orthorhombic Ti-Mo compound TiMo in Cmmm, no. 65, [100]–[010] shear strain: +3.6% / GGA-PBEsol / average nearest-neighbor distance ⟨d_NN⟩ 2.639 Å / minimum first-shell distance around Ti 2.639 Å / maximum first-shell Ti–neighbour separation r_max 3.140 Å
rocksalt ytterbium monoselenide / GGA-PBE (remark: doubtful) / average nearest-neighbor distance ⟨d_NN⟩ 2.952 Å / cell parameter a 5.905 Å / avg. NN distance at the Se site (6 neighbors) 2.952 Å; vs lab value: a = 5.932 Å (diffraction)
tetragonal vanadium niobium oxide VNbO4 in I-4m2, no. 119, -2.25% uniaxial deformation along [001], cell otherwise fixed / GGA-PBE / average nearest-neighbor distance ⟨d_NN⟩ 1.979 Å / minimum first-shell distance around O 1.976 Å / maximum first-shell O–neighbour separation r_max 2.041 Å
tetragonal SiTa in I-4m2, no. 119, keeping the SiGa lattice / GGA-PBE / average nearest-neighbor distance ⟨d_NN⟩ 2.603 Å / avg. NN distance at the Ta site (6 neighbors) 2.646 Å
trigonal ordered Si0.5Ge0.5 in P3m1, no. 156, -1.5% uniaxial deformation along [1-100], cell otherwise fixed / GGA-PBE / average nearest-neighbor distance ⟨d_NN⟩ 2.393 Å / minimum first-shell distance around Si 2.353 Å / maximum first-shell Si–neighbour separation r_max 2.439 Å
tetragonal strontium titanium ruthenium oxide Sr2TiRuO6 in P4/mmm, no. 123, (001) biaxial strain, ε_∥ = +1.5%, ε_⊥ = 0 / GGA-PBE / average nearest-neighbor distance ⟨d_NN⟩ 2.135 Å / minimum first-shell distance around O 1.944 Å / maximum first-shell O–neighbour separation r_max 2.032 Å
Nb2TiWO8 in Cm, +1.5% uniaxial strain along [001], other dimensions held / r²SCAN / average nearest-neighbor distance ⟨d_NN⟩ 1.915 Å / minimum first-shell distance around Ti 1.930 Å / maximum first-shell Ti–neighbour separation r_max 2.220 Å
tetragonal Fe-Co-Pt-Ni compound Fe3CoPtNi in P4mm, no. 99, (001) biaxial strain, ε_∥ = +1%, ε_⊥ = 0 / GGA-PBEsol / average nearest-neighbor distance ⟨d_NN⟩ 2.488 Å / minimum first-shell distance around Ni 2.479 Å / maximum first-shell Ni–neighbour separation r_max 2.667 Å